YCo3Ga2 (P6/mmm): calculated and measured properties

### Lattice constant c
| source | value | notes |
|---|---|---|
| experiment | 4.056 Å | diffraction |
| PBE | 3.838 Å | calculated |
| r2SCAN | 4.006 Å | calculated |
| PBEsol | 3.777 Å | calculated |

### Lattice constant a
| source | value | notes |
|---|---|---|
| experiment | 8.819 Å | diffraction |
| PBEsol | 8.846 Å | calculated |
| PBE | 8.978 Å | calculated |
| r2SCAN | 8.773 Å | calculated |

### Volume
| source | value | notes |
|---|---|---|
| experiment | 15.18 Å³/atom | diffraction |
| PBE | 14.88 Å³/atom | calculated |
| r2SCAN | 14.81 Å³/atom | calculated |